Calculated properties

PBE0+D3(BJ)-ATM gives the (110) surface of rutile TiO2 (P42/mnm) (16.2 Å film) a theoretical energy gap of 3.9 eV. Measurements on bulk TiO2 (rutile, P42/mnm) find a band gap of 3.0 eV (bulk).
MACE-MPA-0 (machine-learned potential) predicts that InAlO₃ (No. 8) has a Hill shear modulus of 40.69 GPa, a polycrystalline Young's modulus (Hill) of 112.4 GPa, a max. Γ phonon freq. (computed cell) of 748.1 1/cm, a polycrystalline Poisson's ratio ν (Hill average) of 0.382, a longitudinal sound velocity vl (polycrystalline) of 6.287 km/s and a transverse elastic wave velocity in the polycrystal of 2.750 km/s.
PBEsol gives an As-on-P substitution (As_P) in HfTiSbP (No. 186) (1 of 8 replaced) (remark: doubtful: it includes the strain energy of another functional's geometry) a ΔE_sub of 0.8 eV.
PBE gives a (101̄0)-oriented cadmium monosulfide surface (No. 186) (10.9 Å thin film) a mean distance to the closest neighbouring atom of 2.487 Å, a slab thickness d between the centres of the outermost atoms of 10.23 Å and a shortest interatomic distance of 2.393 Å.
optB88-vdW predicts that a (101̄0)-oriented Zr₃CN₂ surface (No. 164) (8.5 Å thin film) has a density of states within about 0.2 eV of the Fermi energy of 0.314 states/eV per atom.
PBEsol predicts that a Li-on-Cu substitution (Li_Cu) (next to 2 Au and 6 Bi) in AuCu₂Bi₃ (No. 164) (dopant: Li, 8.33%) has a density of states within about 0.4 eV of the Fermi energy of 0.407 states/eV per atom.
PBE predicts that a (111)-oriented L12 Fe₃Pt surface (No. 221) (6.5 Å thin film) has a density of states within about 0.2 eV of the Fermi energy of 1.303 states/eV per atom, a spin polarization near EF of -75.81 % and a max. atomic spin moment ms of 2.866 μ_B.
PBE gives Mg₃Cd (No. 194) a unit-cell parameter a of 6.302 Å and a c lattice constant of 5.100 Å. Measurements on Mg3Cd (P63/mmc) find a = 6.27 Å (Ni3Sn type).
PBE gives L12 Zr₃Al a V/N of 21 A^3/atom. Experiment gives Zr3Al (Pm-3m) a volume of 21.18 Å³/atom (diffraction).
LDA predicts that a Sb-on-S substitution (Sb_S) (site 4 of 6) in PdTiMoS₆ (No. 8) (1 of 18 replaced) (remark: doubtful: it includes the strain energy of another functional's geometry) has a ΔE_sub of 0.9 eV.
vdW-DF2 gives a (110)-oriented B1 titanium(IV) carbide surface (9.2 Å thin film) (remark: doubtful: it includes the strain energy of another functional's geometry) a surface energy γ of 3.3 J/m². When TiC (Fm-3m) is measured, the mean surface energy is 1.19 J/m² (face).
optB88-vdW gives a sheet of CdH2O2 (P-3m1) (4 layers) an electron effective mass of 0.28 mₑ.